DFT results

cubic barium metastannate [No. 221]
functional: QSGW with the vertex
band gap by QSGW with the vertex: 3.71 eV
least direct gap by QSGW with the vertex: 4.11 eV
expt.: band gap 3.17 eV (cubic perovskite, single crystal, 5 K, optical absorption), smallest direct gap 3.1 eV (cubic perovskite, single crystal, optical transmission)

CaAg2Te2 [P-3m1]
functional: QSGW with the vertex
band gap by QSGW with the vertex: 2.15 eV
least direct gap by QSGW with the vertex: 2.15 eV

PbB2Se4 [I422]
functional: QSGW with the vertex
band gap by QSGW with the vertex: 3.21 eV
least direct gap by QSGW with the vertex: 3.30 eV

BiMg2O4 [P2221]
functional: QSGW with the vertex
band gap by QSGW with the vertex: 2.57 eV
least direct gap by QSGW with the vertex: 3.17 eV

rhombohedral Bi$_2$Se$_3$ (bismuth triselenide) [No. 166]
functional: QSGW with the vertex
band gap by QSGW with the vertex: 0.69 eV
least direct gap by QSGW with the vertex: 0.69 eV
expt.: band gap 0.27 eV (tetradymite, 298 K)

K2ZnSnSe4 [I-42m]
functional: QSGW with the vertex
band gap by QSGW with the vertex: 3.46 eV
least direct gap by QSGW with the vertex: 3.51 eV

tetragonal CuAlTe$_2$ (copper aluminium ditelluride) [No. 122]
functional: QSGW with the vertex
band gap by QSGW with the vertex: 2.47 eV
least direct gap by QSGW with the vertex: 2.47 eV
expt.: band gap 2.06 eV, band gap 2.06 eV (approximate)

cubic MgTe (magnesium telluride) [No. 216]
functional: QSGW with the vertex
band gap by QSGW with the vertex: 4.12 eV
least direct gap by QSGW with the vertex: 4.12 eV
expt.: band gap 3.5 eV (quoted in the Experimental column of Table 1), band gap 3.6 eV

tetragonal K$_2$MgGeTe$_4$ [No. 121]
functional: QSGW with the vertex
band gap by QSGW with the vertex: 1.81 eV
least direct gap by QSGW with the vertex: 1.94 eV

sphalerite (zinc(II) sulfide)
functional: QSGW with the vertex
band gap by QSGW with the vertex: 3.82 eV
least direct gap by QSGW with the vertex: 3.82 eV
expt.: band gap 3.84 eV (β, zincblende), band gap 3.8 eV (cubic, single crystal)

defect chalcopyrite CdAl2Te4 [I-4]
functional: QSGW with the vertex
band gap by QSGW with the vertex: 3.04 eV
least direct gap by QSGW with the vertex: 3.04 eV

cubic Zn$_3$BeTe$_4$ [No. 215]
functional: QSGW with the vertex
band gap by QSGW with the vertex: 3.20 eV
least direct gap by QSGW with the vertex: 3.20 eV

chalcopyrite zinc silicon diarsenide
functional: QSGW with the vertex
band gap by QSGW with the vertex: 2.03 eV
least direct gap by QSGW with the vertex: 2.03 eV
expt.: band gap 1.7 eV (chalcopyrite, 298 K), smallest direct gap 2.13 eV (chalcopyrite, 300 K, A transition, pseudodirect material)

α-SnS [Pnma]
functional: QSGW with the vertex
band gap by QSGW with the vertex: 1.32 eV
least direct gap by QSGW with the vertex: 1.53 eV
expt.: band gap 1.09 eV (orthorhombic, 300 K, direct), smallest direct gap 1.3 eV (orthorhombic)

tetragonal ordered MgSn$_{0.5}$Ge$_{0.5}$P$_2$ [No. 82]
functional: QSGW with the vertex
band gap by QSGW with the vertex: 2.58 eV
least direct gap by QSGW with the vertex: 2.58 eV

rhombohedral ZnGaPS [No. 160]
functional: QSGW with the vertex
band gap by QSGW with the vertex: 3.15 eV
least direct gap by QSGW with the vertex: 3.15 eV

trigonal Hf$_2$(CN$_2$)N$_2$ [No. 164]
functional: QSGW with the vertex
band gap by QSGW with the vertex: 4.23 eV
least direct gap by QSGW with the vertex: 4.41 eV

cubic Mg$_3$NF$_3$ [No. 221]
functional: QSGW with the vertex
band gap by QSGW with the vertex: 7.68 eV
least direct gap by QSGW with the vertex: 7.68 eV

tetragonal ordered Mg$_{0.5}$Zn$_{0.5}$S [No. 115]
functional: QSGW with the vertex
band gap by QSGW with the vertex: 4.64 eV
least direct gap by QSGW with the vertex: 4.64 eV

monoclinic SrBi$_2$O$_4$ [No. 12]
functional: QSGW with the vertex
band gap by QSGW with the vertex: 4.87 eV
least direct gap by QSGW with the vertex: 4.97 eV

CdZnSi2P4 [I-4]
functional: QSGW with the vertex
band gap by QSGW with the vertex: 2.36 eV
least direct gap by QSGW with the vertex: 2.36 eV

SnNbO4 [Cm]
functional: QSGW with the vertex
band gap by QSGW with the vertex: 2.75 eV
least direct gap by QSGW with the vertex: 3.18 eV

pyrite-type CdSe$_2$ [No. 205]
functional: QSGW with the vertex
band gap by QSGW with the vertex: 1.74 eV
least direct gap by QSGW with the vertex: 1.98 eV

CsGaS$_2$-mC16 [No. 15]
functional: QSGW with the vertex
band gap by QSGW with the vertex: 5.43 eV
least direct gap by QSGW with the vertex: 5.43 eV